DFT results

HfMoCP [P3m1] by r2SCAN => electronic density of states near the Fermi level (within about 0.2 eV) 0.450 states/eV per atom, mean magnitude of the group velocity on the Fermi surface 3.177 10⁵ m/s
CsCl-type PdMg [Pm-3m] by PBEsol => electronic density of states near the Fermi level (within about 0.2 eV) 0.430 states/eV per atom, polarization-averaged intraband plasma energy 7.561 eV, direction-averaged ρλ 8.095 10⁻¹⁶ Ω m²
WMo₂Pt [P4/mmm] by PBE => electronic density of states near the Fermi level (within about 0.2 eV) 0.830 states/eV per atom, mean magnitude of the group velocity on the Fermi surface 5.843 10⁵ m/s
B19 MoIr by PBE => electronic density of states near the Fermi level (within about 0.2 eV) 0.699 states/eV per atom, mean magnitude of the group velocity on the Fermi surface 5.557 10⁵ m/s
anti-NiAs-type NbN by WC => electronic density of states near the Fermi level (within about 0.2 eV) 0.201 states/eV per atom, mean magnitude of the group velocity on the Fermi surface 4.722 10⁵ m/s
CaSn2Sb2 [P-3m1], on the lattice of CaZn2Sb2 by rev-vdW-DF2 => electronic density of states near the Fermi level (within about 0.2 eV) 0.487 states/eV per atom
HfTaCN [P4/mmm] by r2SCAN => electronic density of states near the Fermi level (within about 0.2 eV) 0.311 states/eV per atom, mean magnitude of the group velocity on the Fermi surface 9.238 10⁵ m/s, polarization-averaged intraband plasma energy 8.061 eV, in-plane Drude plasma frequency 8.067 eV, ħω_p,c 8.048 eV, direction-averaged ρλ 7.382 10⁻¹⁶ Ω m²
TiMoC [I4̄m2] by r2SCAN => electronic density of states near the Fermi level (within about 0.2 eV) 0.519 states/eV per atom, shear modulus (VRH average) 98.69 GPa, E_VRH 255.0 GPa, single-crystal elastic constant C11 444.5 GPa, single-crystal elastic constant C12 116.4 GPa, single-crystal elastic constant C13 128.4 GPa
Au₂PdSn [P6̄m2] by PBEsol => electronic density of states near the Fermi level (within about 0.2 eV) 0.469 states/eV per atom, mean magnitude of the group velocity on the Fermi surface 6.954 10⁵ m/s
AuLi [P6₃/mmc] by r2SCAN => electronic density of states near the Fermi level (within about 0.2 eV) 0.239 states/eV per atom
LaIr₂Si₂ [I4/mmm] by r2SCAN => electronic density of states near the Fermi level (within about 0.2 eV) 0.327 states/eV per atom, polarization-averaged intraband plasma energy 4.142 eV, in-plane Drude plasma frequency 3.344 eV, ħω_p,c 5.396 eV, direction-averaged ρλ 18.76 10⁻¹⁶ Ω m², ab-plane ρ × λ 27.16 10⁻¹⁶ Ω m²
C15 ZrW₂ by rev-vdW-DF2 => electronic density of states near the Fermi level (within about 0.2 eV) 0.467 states/eV per atom
Ni3Si [Pm-3m], -2.4% uniaxial strain along [110] by PBE (remark: doubtful) => electronic density of states near the Fermi level (within about 0.2 eV) 0.464 states/eV per atom
AlB2-type VB₂ [P6/mmm] by LAK => electronic density of states near the Fermi level (within about 0.2 eV) 0.371 states/eV per atom, mean magnitude of the group velocity on the Fermi surface 5.282 10⁵ m/s
rock-salt LaSb [Fm-3m] by PBEsol => electronic density of states near the Fermi level (within about 0.2 eV) 0.153 states/eV per atom, mean magnitude of the group velocity on the Fermi surface 5.040 10⁵ m/s
WSi [P6̄m2] by r2SCAN => electronic density of states near the Fermi level (within about 0.2 eV) 0.308 states/eV per atom, mean magnitude of the group velocity on the Fermi surface 5.059 10⁵ m/s
B1 ZrN, (001) plane strained biaxially by -2.25%, remaining dimensions unchanged by r2SCAN => electronic density of states near the Fermi level (within about 0.2 eV) 0.307 states/eV per atom, mean magnitude of the group velocity on the Fermi surface 10.76 10⁵ m/s, polarization-averaged intraband plasma energy 9.253 eV, in-plane Drude plasma frequency 9.332 eV, ħω_p,c 9.093 eV, direction-averaged ρλ 6.444 10⁻¹⁶ Ω m²; vs experimental value: ZrN (Fm-3m): plasma energy 7.35 eV (film, 295 K, Drude-Lorentz fit to published optical spectra), plasma energy 7.66 eV (film, 295 K, Drude-Lorentz fit to published optical spectra)
Ti2AlC MAX phase [P63/mmc], at 10 GPa by PBE => electronic density of states near the Fermi level (within about 0.2 eV) 0.349 states/eV per atom
Hg₂S [Pn3̄m] by r2SCAN (remark: doubtful) => electronic density of states near the Fermi level (within about 0.2 eV) 0.700 states/eV per atom
ZnCNi3 [Pm-3m] by revPBE => electronic density of states near the Fermi level (within about 0.2 eV) 0.874 states/eV per atom
Ta₂VWC₂ [P3m1] by revPBE => electronic density of states near the Fermi level (within about 0.2 eV) 0.421 states/eV per atom
CsCl-type GaRu by r2SCAN => electronic density of states near the Fermi level (within about 0.2 eV) 0.850 states/eV per atom, mean magnitude of the group velocity on the Fermi surface 4.972 10⁵ m/s
rhombohedral Sb [R-3m], at 1 GPa by PBE+D3(BJ) (remark: doubtful) => electronic density of states near the Fermi level (within about 0.2 eV) 0.092 states/eV per atom
RuAgCu2 [P3m1] by PBE => electronic density of states near the Fermi level (within about 0.2 eV) 0.852 states/eV per atom, mean magnitude of the group velocity on the Fermi surface 4.082 10⁵ m/s